{"formula": "(100)-oriented MoRuGe₂ surface", "sg": "No. 4", "case": "4.9 Å film", "xc": "DFT (r2SCAN)", "remark": "doubtful", "DOS near EF (about ±0.2 eV) [states/eV per atom]": 0.284}
{"formula": "rutile VO2", "sg": "P42/mnm", "case": "(100) surface, 4.6 Å film", "xc": "DFT (PBE)", "mean NN distance [Å]": 1.803, "z_max − z_min of the slab's atomic positions [Å]": 4.197, "minimum distance between any two atoms [Å]": 1.798}
{"formula": "(110)-oriented muriate of potash surface", "case": "13.5 Å film", "xc": "DFT (PBE)", "CBM depth below vacuum [eV]": 1.5, "experimental value": "KCl (Fm-3m): electron affinity 0.38 eV (single crystal, additively coloured crystal with K colloids, 300-450 C, assuming metal work function 2.2 eV, electronic conductivity temperature dependence)"}
{"formula": "TaNbAs2", "sg": "Imm2", "case": "(010) surface, 6.9 Å film", "xc": "DFT (PBEsol)", "work function φ [eV]": 4.8}
{"formula": "Fe₂PtPd", "sg": "No. 139", "xc": "r²SCAN+rVV10", "magnetization M [μB per atom]": 1.7}
{"formula": "(001)-oriented zirconium oxide surface", "sg": "No. 62", "case": "14.5 Å film", "xc": "DFT (PBEsol)", "surface energy per unit area [J m-2]": 0.8, "experimental value": "ZrO2 (phase not stated): mean surface energy 0.6 J/m²"}
{"formula": "L10 AuCu", "sg": "P4/mmm", "case": "(110) surface, 10.1 Å film", "xc": "DFT (PBE)", "work function φ [eV]": 4.8}
{"formula": "ordered Hf₀.₅Ti₀.₅N", "sg": "No. 59", "case": "neutral Hf vacancy (V_Hf), 32-atom cell", "xc": "DFT (r2SCAN)", "average outward displacement of the defect's nearest neighbors [Å]": 0.064, "maximum displacement of a host atom from its unrelaxed position [Å]": 0.102}
{"formula": "(010)-oriented InGa₂As₃ surface", "sg": "No. 44", "case": "18.7 Å film", "xc": "PBE+D3", "ionization energy [eV]": 4.7}
{"formula": "TiPtSi", "sg": "No. 216", "xc": "HSEsol", "calculated Eg [eV]": 1.7}
{"formula": "SrSbSe₃", "sg": "No. 148", "case": "nanosheet, 1 layer", "xc": "PBE+D3(BJ)", "heat of formation [eV/atom]": -0.7}
{"formula": "ordered HfTe₁.₅S₁.₅", "case": "nanosheet, under +1% of biaxial strain in its plane", "xc": "DFT (r2SCAN)", "remark": "doubtful", "work function φ [eV]": 4.9}
{"formula": "titanium(IV) sulfide", "sg": "No. 164", "case": "nanosheet, 1 layer", "xc": "PBE+D3(BJ)", "cleavage energy Ecl [J m-2]": 0.5}
{"formula": "NbTi₃O₈", "sg": "No. 65", "case": "In replacing Ti (In_Ti) (site 1 of 2), 1 in 6", "xc": "PW91+U", "remark": "doubtful", "DOS near EF (about ±0.4 eV) [states/eV per atom]": 0.201}
{"formula": "(001)-oriented B20 chromium monosilicide surface", "case": "6.8 Å film", "xc": "DFT (r2SCAN)", "remark": "doubtful", "work function φ [eV]": 4.4, "experimental value": "CrSi (P213): work function 3.47 eV (298 K)"}
{"formula": "gallium(II) chloride", "sg": "No. 52", "xc": "HSE06@PBE", "calculated lowest direct band-gap energy E_dir [eV]": 4.585}
{"formula": "Sc₈Te", "sg": "No. 189", "xc": "SevenNet-0 (machine-learned potential)", "heat of formation [eV/atom]": -0.3}
{"formula": "(101̄0)-oriented 2H-carborundum surface", "case": "10.7 Å film, hydrogen-capped", "xc": "hybrid DFT (HSE06)", "calculated Eg [eV]": 3.7, "experimental value": "bulk SiC (2H, P63mc): band gap 3.3 eV (298 K, indirect, approximate)"}
{"formula": "CuAg7O4", "sg": "R-3m", "case": "neutral Ag interstitial, 24-atom cell, from the pure elements", "xc": "MACE-MPA-0 (machine-learned potential)", "defect formation enthalpy ΔHf [eV]": 1.1}
{"formula": "(112̄0)-oriented ordered Mg₀.₅Cd₀.₅Te surface", "sg": "No. 160", "case": "9.3 Å film", "xc": "hybrid DFT (HSE06)", "ionization energy [eV]": 6.1}
{"formula": "(112̄0)-oriented Cs₂NaBr₃ surface", "sg": "No. 164", "case": "4.7 Å film", "xc": "DFT (PBE)", "CBM depth below vacuum [eV]": 1.5}
{"formula": "(110)-oriented GST-225 surface", "sg": "No. 2", "case": "10.1 Å film", "xc": "DFT (PBE)", "calculated lowest direct band-gap energy E_dir [eV]": 0.332, "experimental value": "bulk Ge2Sb2Te5 (alloy, P-3m1): optical gap 0.5 eV (optical absorption edge)"}
{"formula": "nickel", "xc": "DFT-LDA", "lattice parameter a [Å]": 3.426, "mass density [g cm⁻³]": 9.696, "mean NN distance [Å]": 2.422, "minimum distance between any two atoms [Å]": 2.422, "experimental value": "a = 3.52 Å (cubic, 300 K), density 8890 kg/m³ (298 K, 99.6% Ni)"}
{"formula": "indium(III) nitride", "case": "C replacing N (C_N), 5.56% C", "xc": "DFT (r2SCAN)", "lattice parameter a [Å]": 3.551, "c-axis length [Å]": 5.758, "mean distance between the dopant and its 4 nearest neighbours [Å]": 2.177, "relative change in volume per atom [%]": 0.498}